DFT-r2SCAN predicts that orthorhombic Ti3W2Re3 (Immm) has a cell volume per atom of 15.3 Å3/atom.
r2SCAN+rVV10 predicts that triclinic Te3SeO8 (P-1) has a cell volume per atom of 14.6 Å3/atom. In the lab, Te3SeO8 (P-1) shows a volume of 14.64 Å³/atom (diffraction).
r2SCAN+rVV10 gives orthorhombic Cs2AgVS4 (Fddd) a cell volume per atom of 30.3 Å3/atom. As measured, it has a volume of 30.87 Å³/atom (diffraction).
r2SCAN+rVV10 predicts that monoclinic Ca3AsP (P2_1/c) has a cell volume per atom of 26.4 Å3/atom.